Computed values

Crystal, Symmetry, System, lab value, Functional, Remark, Result
FeSn2, "Fmmm, No. 69", -2% [001] uniaxial strain, unstrained FeSn2 (I4/mcm): volume 18.97 Å³/atom (diffraction), CHGNet 0.3.0 (machine-learned potential), -, volume 19.3 Å³/atom
Li4NbO4, "I4/m, No. 87", -, -, DFT-LDA, doubtful: it includes the strain energy of another functional's geometry, formation energy -2.40 eV/atom
In2O3, "Pnma, No. 62", -, In2O3 (Ia-3): formation enthalpy -930.9 kJ/mol (298 K), DFT (PBE), -, formation energy -1.31 eV/atom
BaTaO3, "Pm-3m, No. 221", under biaxial strain of -1% in the (001) plane, -, DFT (PBEsol), -, "density of states within about 0.2 eV of the Fermi level 0.224 states/eV per atom; energy relative to the unstrained cell 3.966 meV/atom; mean in-plane stress, positive in tension -4.523 GPa"
NbW, "Cmmm, No. 65", fixed VW cell, -, WC, -, calculated band gap 0.00 eV
Sr2RuNbO6, I4/m, -, -, DFT (r2SCAN), doubtful: it includes the strain energy of another functional's geometry, formation energy -2.69 eV/atom
LaPtSb, "P-6m2, No. 187", -, -, DFT (PBEsol), -, formation energy -1.16 eV/atom
ZrGeSi2O8, "I-4, No. 82", under biaxial strain of +0.75% in the (001) plane, -, DFT (PBE), -, calculated band gap 2.31 eV
TiZrSnSe6, -, sheet, -, DFT-LDA, -, calculated band gap 0.00 eV
YNbO4, P-4m2, -, -, DFT (PBE), -, hole mass (harmonic mean over directions) 1.428 m_e
Zn7S2Se5, "R3m, No. 160", -, -, Stillinger-Weber (force field), without LO-TO splitting, highest zone-center phonon 455 cm-1
Ni2Cu5, R-3m, -2.4% biaxial strain in the (0001) plane, -, DFT (PBEsol), -, density of states within about 0.2 eV of the Fermi level 0.499 states/eV per atom
HfZr6CN6, "Cm, No. 8", under biaxial strain of -0.75% in the (100) plane, -, PET-MAD-S 1.6 (machine-learned potential), -, "energy relative to the unstrained cell 2.155 meV/atom; mean in-plane stress, positive in tension -3.793 GPa"
Ta2CN, "Pmmm, No. 47", ordered P4/mmm structure, -, DFT (PBE), -, calculated band gap 0.00 eV
Si3GeO8, P4/mmm, -, -, MACE-MPA-0 (machine-learned potential), -, formation energy -1.66 eV/atom
NbMoCu6, P-6m2, at 2 GPa, -, DFT (r2SCAN), -, volume 12.8 Å³/atom
BaMnSb2, "I4/mmm, No. 139", under biaxial strain of +2.4% in the (001) plane, -, DFT (PBEsol), not the ground state, magnetic moment 1.00 μB/atom
YPt2Ga2, I4/mmm, -4.5% biaxial strain in the (110) plane, -, optB88-vdW, -, density of states within about 0.2 eV of the Fermi level 0.510 states/eV per atom
NiTa2P3F3, Cm, -, -, PBE+D3(BJ), -, formation energy -1.11 eV/atom
Ta2O5, Pmmn, "-1.5% biaxial strain in the (100) plane, other dimensions held", -, r2SCAN+D3(BJ), -, electron effective mass 0.44 m_e
LaLuO3, Pnma, -, -, DFT (PBE), doubtful, hole mass (harmonic mean over directions) 2.190 m_e
PbSnSSe, "R3m, No. 160", P = 1 GPa, -, DFT (PBEsol), -, change in volume -1.698 %
BiNbO4, I-4m2, at 10 GPa, "BiNbO4 (P-1) at ambient pressure: band gap 3.36 eV (powder, diffuse reflectance)", DFT (PBE), -, calculated smallest direct gap 1.826 eV
CdHgBr2I2, "P-4m2, No. 115", +0.5% [110] uniaxial strain, -, optB88-vdW, -, calculated band gap 1.11 eV